First-principles data

TiFeCoGe (F-43m), neutral Co vacancy by DFT-r2SCAN => vacancy-induced change in total magnetic moment 1.83 μB
La3MgBi5 (P63/mcm), (30-34) surface by DFT-PBEsol => surface energy γ 0.69 J/m2
Tl2ZnGeTe4 (I-42m) by DFT-HSE06 => magnetization M 0.00 μB/atom
B19 TiPt by DFT-r2SCAN => volume per atom 15.5 A^3/atom; vs measured: TiPt (Pm-3m): volume 16.26 Å³/atom (diffraction)
Y3Cu11 (Immm) by DFT-r2SCAN => volume per atom 15.4 A^3/atom
MgZn2Te3 (Cc) by vdW-DF3-opt2 => calculated density 4.91 g/cm^3, decomposition energy (negative if stable) 12 meV per atom
PbBiNi2O6 (R3) by r2SCAN+U => maximum atomic magnetic moment μ_max 1.68 μB, saturation magnetisation μ_0M_s 0.08 T, abs((N_↑ − N_↓)/(N_↑ + N_↓)) at EF 70 %, min(E_non-FM) − EFM -53 meV per magnetic atom
ZnInGaO4 (Cmcm) by DFT-r2SCAN => computed energy band gap 1.59 eV; vs measured: ZnInGaO4 (R-3m): band gap 3.27 eV (powder, optical gap)